{"formula": "LiMnTiO4", "sg": "P4322", "xc": "r²SCAN+U", "calculated smallest valence-to-conduction band separation at the same k-point [eV]": 1.80}
{"formula": "AuGaTeSe", "sg": "Cc", "xc": "hybrid DFT (HSE06)", "calculated smallest valence-to-conduction band separation at the same k-point [eV]": 1.98}
{"formula": "TmGaO3", "sg": "Pnma", "xc": "HSEsol", "remark": "4f levels left out", "calculated smallest valence-to-conduction band separation at the same k-point [eV]": 6.05}
{"formula": "Mg2HgSe3", "sg": "Imm2", "xc": "hybrid DFT (HSE06)", "calculated smallest valence-to-conduction band separation at the same k-point [eV]": 2.14}
{"formula": "NaNbO(P2O7)", "sg": "P21/c", "xc": "hybrid DFT (HSE06)", "calculated smallest valence-to-conduction band separation at the same k-point [eV]": 5.11}
{"formula": "ZnGaAsS", "sg": "R3m", "xc": "HSE06+D3", "calculated smallest valence-to-conduction band separation at the same k-point [eV]": 2.04, "density [g cm⁻³]": 4.85, "E_hull (compound itself excluded from the hull) [meV atom⁻¹]": 42}
{"formula": "BaBe3O4", "sg": "P-62c", "xc": "hybrid DFT (HSE06)", "calculated smallest valence-to-conduction band separation at the same k-point [eV]": 5.97}
{"formula": "Mg3Ga4O9", "sg": "Cmm2", "xc": "hybrid DFT (HSE06)", "calculated smallest valence-to-conduction band separation at the same k-point [eV]": 3.57, "density [g cm⁻³]": 4.28, "E_hull (compound itself excluded from the hull) [meV atom⁻¹]": 173}
{"formula": "argutite (germanium dioxide)", "xc": "hybrid DFT (HSE06)", "calculated smallest valence-to-conduction band separation at the same k-point [eV]": 3.74, "measured": "band gap 4.68 eV (rutile, 10 K, optical absorption)"}
{"formula": "BeTe (beryllium telluride)", "sg": "F-43m", "xc": "hybrid DFT (HSE06)", "calculated smallest valence-to-conduction band separation at the same k-point [eV]": 4.48, "measured": "smallest direct gap 4.2 eV"}
{"formula": "rock salt strontium sulfide", "xc": "hybrid DFT (HSE06)", "calculated smallest valence-to-conduction band separation at the same k-point [eV]": 3.96, "measured": "smallest direct gap 4.83 eV (NaCl type, single crystal, 2 K, direct gap at X point)"}
{"formula": "Ba3SrMg2Si4O14", "sg": "Cm", "xc": "hybrid DFT (HSE06)", "calculated smallest valence-to-conduction band separation at the same k-point [eV]": 6.41}
{"formula": "Rb2SnTe5", "sg": "I4/mcm", "xc": "hybrid DFT (HSE06)", "calculated smallest valence-to-conduction band separation at the same k-point [eV]": 1.09}
{"formula": "Cs2RbAg3P2", "sg": "R-3m", "xc": "hybrid DFT (HSE06)", "calculated smallest valence-to-conduction band separation at the same k-point [eV]": 2.22}
{"formula": "Zn4OSe3", "sg": "P-43m", "xc": "hybrid DFT (HSE06)", "calculated smallest valence-to-conduction band separation at the same k-point [eV]": 1.38}
{"formula": "Bi3ScS6", "sg": "R-3", "xc": "hybrid DFT (HSE06)", "calculated smallest valence-to-conduction band separation at the same k-point [eV]": 2.37}
{"formula": "CaFeO4 (calcium ferrate(VI))", "sg": "I41/a", "xc": "hybrid DFT (HSE06)", "calculated smallest valence-to-conduction band separation at the same k-point [eV]": 2.95}
{"formula": "Cu2MgSiSeS3", "sg": "Pmn21", "xc": "hybrid DFT (HSE06)", "calculated smallest valence-to-conduction band separation at the same k-point [eV]": 2.76, "calculated band gap in the presence of spin-orbit coupling [eV]": 2.72, "density [g cm⁻³]": 3.73, "E_hull (compound itself excluded from the hull) [meV atom⁻¹]": 4}
{"formula": "SrHF3", "sg": "Pnma", "xc": "hybrid DFT (HSE06)", "calculated smallest valence-to-conduction band separation at the same k-point [eV]": 9.75}
{"formula": "Hg2ZnSe3", "sg": "Imm2", "xc": "hybrid DFT (HSE06)", "calculated smallest valence-to-conduction band separation at the same k-point [eV]": 0.51, "calculated band gap in the presence of spin-orbit coupling [eV]": 0.41}
{"formula": "Sr6Y2Al4O15", "sg": "C2", "xc": "hybrid DFT (HSE06)", "calculated smallest valence-to-conduction band separation at the same k-point [eV]": 5.80}
{"formula": "scheelite holmium orthovanadate", "xc": "DFT (r2SCAN)", "remark": "4f levels left out", "calculated smallest valence-to-conduction band separation at the same k-point [eV]": 3.09, "measured": "HoVO4 (I41/amd): band gap 3.79 eV (optical absorption)"}
{"formula": "BaSb8", "sg": "P-1", "xc": "hybrid DFT (HSE06)", "calculated smallest valence-to-conduction band separation at the same k-point [eV]": 0.85}
{"formula": "MgCd2ZnSe4", "sg": "I-4", "xc": "hybrid DFT (HSE06)", "calculated smallest valence-to-conduction band separation at the same k-point [eV]": 2.23, "calculated band gap in the presence of spin-orbit coupling [eV]": 2.10}
{"formula": "Sr3Fe3SbSi2O14", "sg": "P321", "xc": "r²SCAN+U", "calculated smallest valence-to-conduction band separation at the same k-point [eV]": 3.20}
{"formula": "La2Sn2O7", "sg": "Fd-3m", "xc": "hybrid DFT (HSE06)", "calculated smallest valence-to-conduction band separation at the same k-point [eV]": 4.48, "density [g cm⁻³]": 6.80, "E_hull (compound itself excluded from the hull) [meV atom⁻¹]": -112, "measured": "band gap 4.5 eV (pyrochlore)"}
{"formula": "zinc blende aluminum nitride", "xc": "hybrid DFT (HSE06)", "calculated smallest valence-to-conduction band separation at the same k-point [eV]": 5.58, "density [g cm⁻³]": 3.27, "E_hull (compound itself excluded from the hull) [meV atom⁻¹]": 26, "measured": "AlN (F-43m): smallest direct gap 5.93 eV (film, spectroscopic ellipsometry); AlN (wurtzite, P63mc): density 3.3 g/cm³ (298 K)"}
{"formula": "Hf2ZrN4", "sg": "Cmcm", "xc": "hybrid DFT (HSE06)", "calculated smallest valence-to-conduction band separation at the same k-point [eV]": 1.01, "density [g cm⁻³]": 10.03, "E_hull (compound itself excluded from the hull) [meV atom⁻¹]": 7}
{"formula": "LaMoN3", "sg": "C2/c", "xc": "hybrid DFT (HSE06)", "calculated smallest valence-to-conduction band separation at the same k-point [eV]": 3.11}
{"formula": "K2Pb2O3", "sg": "I213", "xc": "hybrid DFT (HSE06)", "calculated smallest valence-to-conduction band separation at the same k-point [eV]": 2.36, "calculated band gap in the presence of spin-orbit coupling [eV]": 1.66}
{"formula": "LiNb3O8 (lithium triniobate)", "sg": "P21/c", "xc": "hybrid DFT (HSE06)", "calculated smallest valence-to-conduction band separation at the same k-point [eV]": 4.78, "density [g cm⁻³]": 5.00, "E_hull (compound itself excluded from the hull) [meV atom⁻¹]": -4, "measured": "band gap 3.71 eV (powder, diffuse reflectance)"}
{"formula": "LiInF4", "sg": "Pbcn", "xc": "hybrid DFT (HSE06)", "calculated smallest valence-to-conduction band separation at the same k-point [eV]": 6.64, "calculated band gap in the presence of spin-orbit coupling [eV]": 6.64, "density [g cm⁻³]": 4.65, "E_hull (compound itself excluded from the hull) [meV atom⁻¹]": -7}